First-principles data

Q: What does SCAN+rVV10 give for orthorhombic SiS2?
A: The theoretical bandgap energy is 3.10 eV.

Task: estimate the TASK result for trigonal ordered Ti0.25Zr0.75S0.25Se1.75 (P3m1, no. 156).
Answer: theoretical bandgap energy 0.58 eV

Task: estimate the WC result for orthorhombic Al2RhRu2Ti (Cmmm, no. 65).
Answer: theoretical bandgap energy 0.00 eV

Q: What does DD-RSH-CAM give for orthorhombic SbF3 (Ama2, no. 40) (at 2 GPa) (remark: doubtful: the step to a band edge, which was taken from another method's bands, may not hold here)?
A: The theoretical bandgap energy is 7.35 eV.
As measured, SbF3 (Ama2) at ambient pressure has an optical gap of 4.3 eV (UV-vis-NIR absorption edge).

Task: estimate the HSE06 hybrid DFT result for CuAu-ordered GaAlN2 (P-4m2).
Answer: theoretical bandgap energy 4.17 eV

Q: What does r2SCAN meta-GGA give for rhombohedral OsFrF6 (R-3m, no. 166) (+2% biaxial strain in the (10-10) plane)?
A: The theoretical bandgap energy is 2.16 eV.

Q: What does HSE06 hybrid DFT give for Na2YBiO4 (P2/m) (at 7.5 GPa)?
A: The theoretical bandgap energy is 3.24 eV.

Task: estimate the HSE06 hybrid DFT result for cubic AgZnPtSb (F-43m, no. 216).
Answer: theoretical bandgap energy 0.00 eV

Task: estimate the HSE06 hybrid DFT result for tetragonal Cu3Nb (I4/mmm, no. 139).
Answer: theoretical bandgap energy 0.00 eV

Q: What does sX-LDA give for rhombohedral PbIn2CaBr6 (R3, no. 146) (-3% uniaxial strain along [0001])?
A: The theoretical bandgap energy is 3.28 eV.

Q: What does HSE06 hybrid DFT give for Ca4PCl5 (C2/m) (+1% uniaxial strain along [100])?
A: The theoretical bandgap energy is 2.83 eV.

Task: estimate the r2SCAN meta-GGA result for rhombohedral ordered MgSe0.5Te0.5 (R-3m, no. 166) (+0.5% uniaxial strain along [1-100]).
Answer: theoretical bandgap energy 1.01 eV